| Crystal | Symmetry | System | Theory | Remark | Result | experiment |
|---|---|---|---|---|---|---|
| CsGaS₂-mC16 | C2/c | neutral Vac_{Cs} center, relative to the pure elements, supercell of 32 atoms | SevenNet-l3i5+D3(BJ) (machine-learned potential) | - | formation energy 2.91 eV | - |
| TiSnO₄(100) surface | Pmn2₁ | film thickness 7.7 Å | PBEsol+U | - | electron affinity 4.55 eV | - |
| Ga₃NAs₂(112̄0) surface | P3m1 | film thickness 3.7 Å | LDA | - | ionization energy 5.74 eV | - |
| 3R-Nb₂CS₂ | - | - | r2SCAN+D3(BJ) | - | lattice constant a 3.276 Å; lattice constant c 25.46 Å; density 5.513 g/cm³; mean distance to the nearest neighbour 2.335 Å; mean spacing of the layers 8.487 Å | a = 3.274, c = 25.465 Å (diffraction) |
| CdS (cadmium sulphide) | P6₃mc | I_{S} center (site 2 of 4), 1 out of 24 | SevenNet-0 (machine-learned potential) | - | substitution energy 0.13 eV | - |
| GeS₂ (germanium(IV) sulfide) | P4₂/nmc | - | PET-OMAD-S+D3(BJ) (machine-learned potential) | - | volume 20.5 Å³ per atom | GeS2 (I-42d): volume 22.88 Å³/atom (diffraction) |
| CaCo₂Ge₂ | I4/mmm | - | optB86b-vdW | - | density of states within about 0.2 eV of the Fermi level 0.467 states/eV per atom | - |
| ordered Sn₀.₅Si₀.₅O₂ | P4̄2₁m | neutral Vac_{Sn} center, 24-atom supercell | HSE06 | - | computed widest gap near the Fermi level 1.136 eV; computed gap between filled and empty levels 0.859 eV; net spin moment of the cell 4 μB; largest spin moment on one atom 0.666 μB | - |
| W₂Ga₅ | - | (100)-oriented slab, thickness ≈ 14 Å, Al substituted for the outermost Ga | PBEsol | - | work function 4.56 eV | - |
| orthorhombic cadmium orthostannate | - | - | PBEsol | - | formation energy -1.40 eV per atom | - |
| TiNiSn (titanium nickel tin) | I4̄m2 | Cu_{Ni} center, +0.75% biaxial strain in the (001) plane, 1/8 doping | vdW-DF2 | - | computed widest gap near the Fermi level 0.433 eV; computed gap between filled and empty levels 0.000 eV | - |
| InGaO₃ | R32 | Mo_{In} center, 1 out of 8 | PBEsol | - | lattice constant a 5.280 Å; lattice constant c 13.88 Å; mean distance from the doped site to its 6 nearest neighbours 2.102 Å; change in volume per atom -0.408 % | - |
| Ge3Si3N8 | P-6 | neutral Ge vacancy, 28-atom cell | HSE06 | - | computed widest gap near the Fermi level 1.793 eV; computed gap between filled and empty levels 1.617 eV; net spin moment of the cell 4 μB; largest spin moment on one atom 0.625 μB | - |
| Mo₂WC₃ | R32 | - | PET-MAD-S 1.6 (machine-learned potential) | - | volume 10.4 Å³ per atom | - |
| orthorhombic CrVO4 | Cmcm | - | PBE+U | - | largest spin moment on one atom 2.891 μB | ordered moment 2.1 μB (CrVO4 type, for Cr, neutron diffraction) |
| TlGaSeTe | R3m | free-standing 2D crystal, layer count 2 | LDA | - | density of states within about 0.2 eV of the Fermi level 0.090 states/eV per atom | - |
| Fe (iron) | Fm3̄m | - | PET-OMat-S (machine-learned potential) | - | volume 10.3 Å³ per atom | volume 11.58 Å³/atom (diffraction) |
| Mn₂FeSn | Ama2 | - | PBE | - | lattice constant a 4.295 Å; lattice constant b 9.431 Å; lattice constant c 5.443 Å; density 8.570 g/cm³; mean distance to the nearest neighbour 2.514 Å; shortest distance between two atoms 2.439 Å | - |
| TiPdSi | F-43m | - | PBEsol | - | volume 16.4 Å³ per atom | - |
| orthorhombic PdS2 | Pbca | (010) surface, 11.2 Å film | PBE | doubtful | work function 4.73 eV | - |
| Ga2Al3Sb5 | Cm | neutral Al vacancy (site 2 of 3), 30-atom cell | PBE | - | mean outward shift of the defect site's first shell of neighbours -0.283 Å; largest shift of a host atom 0.336 Å | - |
| MgS (magnesium sulphide) | P6₃mc | (101̄0) surface, film thickness 7.0 Å | PBEsol | doubtful: it includes the strain energy of another functional's geometry | surface energy 0.62 J/m² | - |
| hexagonal close-packed palladium | - | neutral Hᵢ center, 36-atom supercell | PBEsol | doubtful | density of states within about 0.4 eV of the Fermi level 1.618 states/eV per atom | - |
| Hf2Zr3CN4 | R-3m | - | PBEsol | - | density of states within about 0.4 eV of the Fermi level 0.296 states/eV per atom | - |